Calculated properties

* In4Ga2As3Sb3 (C2): MACE-MPA-0 (machine-learned potential) formation energy -0.19 eV/atom
* Y2CoZn4Pb4 (Pmm2), under biaxial strain of -1% in the (010) plane: LDA calculated band gap 0.00 eV
* cubic lead zirconate: PBEsol volume 14.2 Å³/atom [expt.: PbZrO3 (Pbam): volume = 14.25 Å³/atom (300 K, diffraction)]
* ZrTi3Si8 (C222), +2% uniaxial strain parallel to [100]: PBEsol longest distance from Si to its first shell of neighbours 3.325 Å, mean transverse strain -0.142 %
* cubic barium titanate: PBEsol calculated smallest direct gap 1.888 eV [expt.: band gap = 3.41 eV (thermal gap from high-temperature equilibrium conductivity (above 600 C), conductivity minimum vs PO2)]
* CaCu5-type LaCo5 (P6/mmm): r2SCAN lattice constant a 5.137 Å, lattice constant c 3.840 Å, density 8.205 g/cm³, mean distance to the nearest neighbour 2.516 Å [expt.: a = 5.1, c = 3.968 Å (CaCu5 type), density = 8 g/cm³ (CaCu5 type)]
* NaMo2O4 (I41/amd): PBE largest spin moment on one atom 1.168 μB
* MgCdZnO3 (P3m1), +1.5% uniaxial strain parallel to [0001]: PBE calculated smallest direct gap 0.491 eV